A (001) slab of Pb1 Te2 (Pa3̄, #205) (d_slab = 7.6 Å) was studied in HLE16, where its VBM depth below vacuum equals 5.53 eV.
Ti8Co2PdSb4 (C2) was studied in HSE06, where its density of states N(E) averaged over approximately EF ± 0.4 eV equals 0.540 states/eV per atom.
Within HSE06, the (11-20) surface of C40 TaSi2 (P6422) (3.2 Å film) (remark: doubtful: it includes the strain energy of another functional's geometry) is found to have a surface energy σ of 2.23 J m-2.
Nb substituting for Sn in BaHgSnS4 (Ama2) (1 in 4) was studied in HSE06, where its calculated largest energy gap near the Fermi level equals 1.145 eV, its calculated gap between the highest occupied and lowest unoccupied levels equals 0.925 eV, its total magnetic moment per cell equals 1 μ_B and its maximum spin magnetic moment on a single atom equals 0.546 μ_B. Experiment gives undoped BaHgSnS4 (Ama2) a band gap of 2.77 eV (powder).
A neutral Cl-site vacancy (V_Cl) in Cl1 I2 Ti1 (Cmcm, #63) (simulation box of 32 atoms) was studied in rVV10, where its density of states N(E) averaged over approximately EF ± 0.4 eV equals 0.899 states/eV per atom, its spin polarization near EF equals 15.24 %, its total magnetic moment per cell equals 0.988 μ_B and its maximum spin magnetic moment on a single atom equals 0.231 μ_B.
Within r2SCAN+rVV10, the (110) surface of Hf5CoZn4 (P4/mmm) (6.8 Å film) is found to have a density of states N(E) averaged over approximately EF ± 0.2 eV of 0.879 states/eV per atom.
ordered Mg₀.₁₂₅Zn₀.₈₇₅O (I4̄m2, #119) was studied in r2SCAN, where its median optical transition energy E_med equals 8.450 eV.
Within HSE06, a (112̄0) slab of As1 C2 Hf4 S1 (P6̄m2, #187) (d_slab = 8.4 Å) is found to have a calculated bandgap energy of 0.00 eV.
Within r2SCAN+SOC, a (010) slab of Mg2 Pd3 Pt1 (Cmmm, #65) (d_slab = 6.1 Å) is found to have a density of states N(E) averaged over approximately EF ± 0.2 eV of 0.735 states/eV per atom.
A Ga substitutional on Mg (Ga_Mg) (site 2 of 5) in In1 Mg14 Sn1 (P4/mmm, #123) (1 of 28 replaced) was studied in HSEsol, where its density of states N(E) averaged over approximately EF ± 0.4 eV equals 0.351 states/eV per atom.
Within HSE06, a Cu substitutional on Pt (Cu_Pt) (4-fold site) in Mn1 Pt3 Si4 Sr2 (C222, #21) (1 of 9 replaced) is found to have a substitution energy E_sub of 1.69 eV.
Within r2SCAN, a (101) slab of Ir1 Ru2 Si3 (P4/mmm, #123) (d_slab = 11.2 Å) is found to have a mean distance to the closest neighbouring atom of 2.433 angstrom, a geometric slab thickness excluding atomic radii of 10.26 angstrom and a shortest nearest-neighbor distance of 2.350 angstrom.